Computed values

LiGaTe$_2$ (lithium gallium telluride) [R3m, rhombohedral] by r²SCAN -> lowest optical phonon frequency at Γ (imaginary shown as negative) 38.30 cm^-1
γ-Ge3N4 [Fd-3m] by revTPSS -> theoretical minimum vertical band gap 1.903 eV
LiC (lithium carbide) [Immm, orthorhombic] by PBEsol (remark: without LO-TO splitting) -> highest phonon wavenumber at q = 0 (without LO–TO splitting) 1886 cm^-1 [experiment: highest zone-centre phonon = 1872 cm⁻¹ (powder, Raman at room temperature)]
MoWTe$_4$ (molybdenum tungsten telluride) [P$\bar{6}$m2, hexagonal] by rev-vdW-DF2 -> average volume per atom 25.4 Å³ per atom
matlockite (PbFCl) [P4/nmm], at 1 GPa by PET-OMat-S (machine-learned potential) -> average volume per atom 20.7 Å³ per atom [experiment: PbFCl (P4/nmm) at ambient pressure: volume = 20.32 Å³/atom (diffraction)]
SnSi$_5$ (tin silicide) [P3m1, trigonal], under biaxial strain of +2.4% in the (0001) plane, other dimensions fixed by GFN1-xTB (tight binding) -> strain-induced change in total energy 13.29 meV per atom, mean biaxial stress (tension positive) 3.495 GPa
ScB$_2$N$_3$ [Amm2, orthorhombic], with the lattice vectors of AlB$_2$N$_3$ by revPBE -> CBM effective mass 0.60 m₀
AuFeMn$_2$O$_6$ (gold iron manganese oxide) [R3, rhombohedral] by SevenNet-l3i5 (machine-learned potential) -> single-crystal elastic constant C44 23.84 GPa, Voigt-Reuss-Hill Poisson ratio ν$_{VRH}$ 0.402, isotropic aggregate V$_P$ 5.292 km/s, shear sound speed (polycrystalline) 2.143 km/s, Debye temperature from elastic constants 324.2 K
BaCaSn$_2$O$_6$ (barium calcium tin oxide) [P4/mmm, tetragonal] by MACE-MPA-0 (machine-learned potential) -> compression modulus 142 GPa
Mg$_3$PAs [Pmm2, orthorhombic], biaxially strained by +3% in the (010) plane by PBEsol -> strain-induced change in total energy 12.65 meV per atom, mean biaxial stress (tension positive) 2.854 GPa
BP [Fmm2, orthorhombic] by rSCAN (remark: doubtful: it includes the strain energy of another functional's geometry) -> energy relative to zinc blende 392.1 meV per atom
PdNiGe$_2$ (palladium nickel germanide) [Pmc2$_1$, orthorhombic], under uniaxial strain of -0.75% in the [010] direction by PBEsol -> average volume per atom 14.4 Å³ per atom
Hf2SnGeO8 [Cmmm], +0.5% biaxial strain in the (001) plane by SCAN -> m$_h$* (harmonic average over directions) 1.770 m₀
Mg$_3$ZnO$_4$ (magnesium zinc oxide) [Cmmm, orthorhombic] by PBE+D3 (remark: doubtful: it includes the strain energy of another functional's geometry) -> energy per atom referenced to the P3m1 structure -68.40 meV per atom
Ga2SeS [P-6m2], at 1 GPa by PBE+D3(BJ) -> theoretical minimum vertical band gap 1.105 eV
Ba$_2$SrTi$_3$O$_9$ (barium strontium titanium oxide) [P4/mmm, tetragonal] by r²SCAN (remark: doubtful) -> m$_h$* (harmonic average over directions) 1.236 m₀
WMo3N4 [P2/m] by PBE (remark: doubtful: the cells may differ in a second way, such as a distortion that only some of them made, so their differences needn't come from the stated change) -> average volume per atom 10.1 Å³ per atom
GaAlAs$_2$ (gallium aluminum arsenide) [P3m1, trigonal], under an applied pressure of 1 GPa by PBE -> relative volume change -1.498 %
ZnSiO$_3$ [R32, rhombohedral] by SevenNet-0 (machine-learned potential) -> compression modulus 193 GPa [experiment: ZnSiO3 (ilmenite): bulk modulus = 216 GPa (K' assumed 4, static compression XRD)]
B2 FeAl, under biaxial strain of +2% in the (110) plane, other dimensions fixed by PBEsol -> mean nearest-neighbor separation 2.480 Å, shortest Al–neighbor distance in the first coordination shell 2.480 Å, first-shell Al bond distance (max.) 2.513 Å
Li$_2$TaNbO$_6$ (lithium tantalum niobium oxide) [P4/m, tetragonal] by BLYP+U -> theoretical band gap 1.92 eV
BAlP$_2$ [P3m1, trigonal] by GW (G0W0 from PBE) -> theoretical band gap 1.08 eV
FeB (iron boride) [Pnma, orthorhombic], collinear AFM, moments changing sign from one (010) plane to the next by PBEsol -> D$_{calc}$ 7.168 g/cm³, mean nearest-neighbor separation 1.954 Å [experiment: FeB (orthorhombic, Pnma): density = 6.73 g/cm³ (theoretical density)]
LiGaO$_2$ (lithium gallium oxide) [P6$_3$/mmc, hexagonal] by vdW-DF-C09 -> average volume per atom 11.1 Å³ per atom [experiment: LiGaO2 (Pna21): volume = 10.75 Å³/atom (diffraction)]